BEEF-vdW run on PtSe₂ (space group P3̄m1) finished: volume = 25 Å³ per atom; vs expt.: volume 20.18 Å³/atom (diffraction)
BEEF-vdW run on ThOSe (space group P4/nmm) finished: unit-cell edge length a = 4.054 Å, unit cell dimension c = 7.153 Å; vs expt.: a = 4.04, c = 7.02 Å (PbFCl type)
DFT-HSE06 run on beta-AuTi₃ (space group Pm3̄n) finished: heat of formation = -0.3 eV per atom
r2SCAN+rVV10 run on Ni₃S₄ (space group Fd3̄m) finished: unit-cell edge length a = 9.380 Å; vs expt.: a = 9.48 Å
SCAN run on InBa₃S₄Cl (space group I4/mcm) finished: heat of formation = -2.1 eV per atom
r2SCAN+rVV10, corrected for spin-orbit coupling run on Ag₅IO₆ (space group R3̄c) finished: heat of formation = -0.3 eV per atom
DFT-r2SCAN run on Co2TiGa (space group Fm-3m) finished: energy required to separate the solid into free neutral atoms = 4.73 eV per atom
B3LYP run on rhodochrosite (MnCO₃) (space group R3̄c) (remark: in its own antiferromagnetic order) finished: net magnetic moment μ = 0.0 μB/atom
DFT-HSE06 run on demicheleite-(I) (BiSI) (space group Pnma) (remark: it relaxed far from the starting structure) finished: unit-cell edge length a = 8.800 Å, lattice constant b = 4.173 Å, unit cell dimension c = 11.039 Å; vs expt.: a = 8.513, b = 4.176, c = 10.262 Å (powder X-ray diffraction, on the paper's own axes)
revTPSS run on scheelite-type MoSrO₄ (space group I4₁/a) finished: volume = 15 Å³ per atom; vs expt.: volume 14.55 Å³/atom (diffraction)
LAK run on Fe₂BaSe₃ (space group Pnma) finished: computed direct band gap = 1.08 eV; vs expt.: band gap 0.25 eV (single crystal, 300 K, optical conductivity onset from reflectivity)
B3LYP run on ZnCo2O4 (space group Fd-3m) (remark: the highest polar mode's) finished: frequency of the q = 0 transverse optical mode = 661 cm-1
SCAN run on hcp Ru (space group P63/mmc) finished: volume = 13 Å³ per atom; vs expt.: volume 13.55 Å³/atom (diffraction)
MS2 run on hcp Tc (space group P6₃/mmc) finished: bulk modulus B = 326 GPa; vs expt.: bulk modulus 278 GPa (hcp, polycrystal, 298 K)
DFT (LDA) run on CdCl₂ (space group R3̄m) finished: volume = 23 Å³ per atom; vs expt.: volume 24.94 Å³/atom (diffraction)
LAK run on MgFe2O4 (space group Imma) finished: volume = 11 Å³ per atom; vs expt.: MgFe2O4 (P4122): volume 9.98 Å³/atom (diffraction)
DFT-r2SCAN run on Y3Fe5O12 (space group Ia-3d) finished: shear modulus (isotropic average) = 75.3 GPa, Young's modulus of a randomly oriented polycrystal = 196 GPa, isotropic Poisson's ratio = 0.302, elastic stiffness c11 = 267 GPa, elastic stiffness c12 = 114 GPa, elastic stiffness c13 = 114 GPa; vs expt.: shear modulus 78 GPa, Young's modulus 200.6 GPa (garnet, 298 K, Hill average of single-crystal stiffnesses), Poisson's ratio 0.295 (garnet, 298 K, Hill average of single-crystal stiffnesses), C11 268 GPa (garnet, 298 K), C12 107.7 GPa (garnet, single crystal, 300 K)
DFT-r2SCAN run on zincblende BN finished: elastic stiffness c33 = 822 GPa, elastic stiffness c44 = 464 GPa, elastic stiffness c66 = 464 GPa; vs expt.: C44 480 GPa (cubic)
DFT-PBE run on Ag₂Gd (space group I4/mmm) finished: μ_spin(Gd) = 7.00 μ_B
optB88-vdW run on orthorhombic BaBr₂ (space group Pnma) finished: volume = 34 Å³ per atom; vs expt.: volume 33.90 Å³/atom (diffraction)
DFT-PBE run on Heusler Ni2MnSn (space group Fm-3m) finished: μ_spin(Ni) = 0.25 μ_B, μ_spin(Mn) = 3.55 μ_B
BLYP run on distorted inverse spinel VCuLiO₄ (remark: it relaxed far from the starting structure) finished: volume = 13 Å³ per atom; vs expt.: volume 10.29 Å³/atom (diffraction)
r2SCAN+rVV10 run on CrAg₂O₄ (space group Pnma) finished: computed direct band gap = 1.53 eV
vdW-DF3-opt2 run on ZnAs (space group Pbca) finished: volume = 20 Å³ per atom; vs expt.: volume 19.46 Å³/atom (100 K, diffraction)
r2SCAN+D4 run on EuKSiS₄ (space group P2₁) finished: computed bandgap = 0.0 eV; vs expt.: band gap 1.72 eV
vdW-DF-cx run on InCsTe₂ (space group C2/c) finished: unit-cell edge length a = 12.321 Å, lattice constant b = 12.321 Å, unit cell dimension c = 18.198 Å, beta = 99.70 °
optB88-vdW run on YbNaP₂S₆ (space group P1̄) finished: net magnetic moment μ = 0.1 μB/atom
HSEsol run on Sn₂SrSe₄ (space group Fdd2) (remark: it relaxed far from the starting structure) finished: computed direct band gap = 1.90 eV
vdW-DF-cx run on ScPrO₃ (space group Pnma) finished: volume = 13 Å³ per atom; vs expt.: volume 13.01 Å³/atom (298 K, diffraction)
r2SCANh run on IrSb₃ (space group Im3̄) finished: unit-cell edge length a = 9.290 Å; vs expt.: a = 9.25 Å (skutterudite)
r2SCAN0 run on W₁₀O₂₉ (space group P2/m) finished: heat of formation = -2.2 eV per atom; vs expt.: formation enthalpy -16200 kJ/mol for W20O58 (monoclinic)
DFT-HSE06 run on Ni3Ti-type Pd₃Hf finished: heat of formation = -1.0 eV per atom; vs expt.: formation enthalpy -354 kJ/mol, or -0.9172 eV/atom (powder, direct synthesis calorimetry)